First-principles data

With N12, we obtain for CuAl2AsS2 (I-4m2) (remark: doubtful) a mean high-frequency relative permittivity of 6.842 and a mean long-wavelength refractive index of 2.616.
Calculations on Cs3Au2Br (P4/mmm) with r2SCAN meta-GGA yield a unit-cell parameter a of 4.290 Å, a cell length c of 12.93 Å, a density of 6.091 g cm⁻³, a ⟨dNN⟩ of 3.708 Å and an average bond length from Br to its 8 closest atoms of 3.720 Å.
Calculations on tetragonal Sc₄Co (I4/m) ((100) biaxial strain, ε = +1%) with r2SCAN meta-GGA yield a DOS within ~0.2 eV of EF of 1.108 states/eV per atom, a strain energy of 0.889 meV per atom and a mean in-plane stress σ∥ (positive = tensile) of 0.672 GPa.
Calculations on orthorhombic InAl₂N₃ (Cmc2₁) with DFT (PBEsol) yield a formation enthalpy of -1.02 eV atom⁻¹.
Calculations on orthorhombic Ru₂PtNi (Pmmm) with SG4 yield a S-wave velocity of the polycrystalline material of 3.187 km/s and a θD from the mean sound velocity of 449.2 K.
Calculations on orthorhombic CsKS₂ (Imm2) with rMS-RPBEl yield a CBM effective mass of 0.80 m0.
Calculations on orthorhombic manganese monotelluride (Cmc2₁) (uniaxial strain ε = +2.4% along [100]) with PBE0-1/3 yield a theoretical band gap Eg of 4.33 eV. Experiment gives unstrained MnTe (NiAs type, P63/mmc) a band gap of 1.27 eV.
With DFT-LDA, we obtain for ZnTe (P6422) (+1.2% biaxial strain in the (11-20) plane) a mean atomic volume of 24.6 Å³ per atom. When unstrained ZnTe (F-43m) is measured, the volume is 28.22 Å³/atom (diffraction).
Calculations on tetragonal AgAlSiSe₄ (I4̄) with PBEsol+D3(BJ) yield a theoretical band gap Eg of 1.70 eV.
With TPSS, we obtain for monoclinic Ba₂LaZrO₆ (C2/m) (uniaxial strain ε = -2.4% along [010]) a DOS within ~0.2 eV of EF of 1.039 states/eV per atom.
Calculations on rock-salt TiN (Fm-3m) (+1% biaxial strain in the (001) plane) with r2SCAN meta-GGA yield a bulk resistivity × MFP, basal plane of 6.142 10⁻¹⁶ Ω m², a ρ0 × λ (∥ c) of 6.008 10⁻¹⁶ Ω m², a strain energy of 4.109 meV per atom and a mean in-plane stress σ∥ (positive = tensile) of 6.652 GPa.
Calculations on monoclinic NaLa₂TaSO₅ (Pc) with r2SCAN meta-GGA yield a mean high-frequency relative permittivity of 4.322 and a mean long-wavelength refractive index of 2.079.
Calculations on 2H delafossite silver aluminium oxide ((112̄0) biaxial strain, ε = -0.75%) with DFT (PBEsol) (remark: without LO-TO splitting) yield a highest phonon wavenumber at q = 0 (without LO–TO splitting) of 793 cm-1. Measurements on unstrained AgAlO2 (3-layer polytype, R-3m) find a highest zone-centre phonon of 711 cm⁻¹ (powder, Raman).
With DFT (PBEsol), we obtain for hexagonal SrRh₃Ga₂ (P6/mmm) (remark: without LO-TO splitting) a highest phonon wavenumber at q = 0 (without LO–TO splitting) of 281 cm-1.
With GW (G0W0@r2SCAN), we obtain for weberite-type La₃TaO₇ (uniaxial strain ε = -1% along [100]) a theoretical band gap Eg of 5.38 eV. In experiments on unstrained La3TaO7 (orthorhombic weberite, Cmcm), the band gap is 4.6 eV.
With HSE06+D3(BJ), we obtain for orthorhombic InSbSe₃ (Cmc2₁) (uniaxial strain ε = -1.5% along [100]) a theoretical minimum vertical band gap of 1.472 eV. Experiment gives unstrained InSbSe3 (Pnma) a band gap of 0.92 eV (optical measurement).
With r2SCAN meta-GGA, we obtain for tetragonal GaB₂N₂P (I4̄m2) a lowest zone-center optical phonon frequency (negative if imaginary) of 215.4 cm-1, an average κL at 300 K of 31.36 W m⁻¹ K⁻¹, a κL perpendicular to c at 300 K of 37.32 W m⁻¹ K⁻¹ and a κl,avg (300 K, no isotope scattering) of 32.97 W m⁻¹ K⁻¹.
Calculations on orthorhombic AlB₄P₄Sb (Imm2) with PET-OMAD-S (machine-learned potential) (remark: without LO-TO splitting) yield a highest phonon wavenumber at q = 0 (without LO–TO splitting) of 729 cm-1.
Calculations on CsLiCdTe2 (I-4m2) with r2SCAN meta-GGA yield a CBM effective mass of 0.21 m0.
With PET-OMat-S (machine-learned potential), we obtain for triclinic AgCuZnSiTe₂Se₂ (P1) a Hill-averaged shear modulus GH of 19.84 GPa, a Hill-averaged Young's modulus of 52.41 GPa, a highest phonon frequency at q = 0 for the cell used in the calculation of 346.8 cm-1, an enthalpy of mixing ΔH_mix from the I4̄ end members AgCuZnSiSe₄ and AgCuZnSiTe₄ of 10.58 meV per atom, a ν (Hill average) of 0.321 and a longitudinal sound speed in the polycrystalline material of 3.732 km/s.
Calculations on WZrC2 (R-3m) with DFT (PBEsol) yield a mean atomic volume of 11.3 Å³ per atom.
With SevenNet-l3i5+D3(BJ) (machine-learned potential), we obtain for tetragonal GdTeF (P4/nmm) a formation enthalpy of -2.64 eV atom⁻¹.
Calculations on Li2GeO3 (P212121) with r2SCAN meta-GGA yield a highest phonon frequency at q = 0 for the cell used in the calculation of 863.5 cm-1.
Calculations on tetragonal Ga₂SiTe (I4̄2d) with PET-OMAD-S (machine-learned potential) yield a formation enthalpy of -0.12 eV atom⁻¹.
Calculations on hexagonal SrAl (P6₃/mmc) with PBEsol+D3(BJ) (remark: doubtful) yield a DOS within ~0.2 eV of EF of 0.631 states/eV per atom.
Calculations on tetragonal Pd₅AgSi (P4/mmm) with r2SCAN meta-GGA yield a formation enthalpy of -0.36 eV atom⁻¹.
With DFT (PBEsol), we obtain for tetragonal HfTiNbSn (P4mm) a room-temperature resistivity of 30.7 μΩ cm.
Calculations on MnCo3 (R-3m) with SevenNet-l3i5 (machine-learned potential) yield an incompressibility of 369 GPa.
With DFT (PBEsol), we obtain for orthorhombic GeSiO₄ (Cmmm) ((001) biaxial strain, ε = -1%) a mean atomic volume of 8.5 Å³ per atom.
With HISS, we obtain for tetragonal Zr₈HfTiGa₂ (I4/mmm) a mean atomic volume of 21.6 Å³ per atom.
With SevenNet-l3i5 (machine-learned potential), we obtain for cubic strontium yttrate (Fd3̄m) a Hill-averaged shear modulus GH of 39.98 GPa, a Hill-averaged Young's modulus of 106.7 GPa, a C11 of 140.8 GPa, a C12 of 90.36 GPa, a C44 of 54.45 GPa and a highest phonon frequency at q = 0 for the cell used in the calculation of 535.2 cm-1. Measurements on SrY2O4 (Pnma) find a shear modulus of 64 GPa (polycrystal, 99% dense, ultrasonic pulse-echo) and a Young's modulus of 162 GPa (polycrystal, 298 K, 98.8% dense, ultrasonic pulse-echo).
With DFT (PBEsol), we obtain for SiO2 (R32) (remark: without LO-TO splitting) a highest phonon wavenumber at q = 0 (without LO–TO splitting) of 1138 cm-1. When SiO2 (P42/mnm) is measured, the highest zone-centre phonon is 966.2 cm⁻¹ (Raman).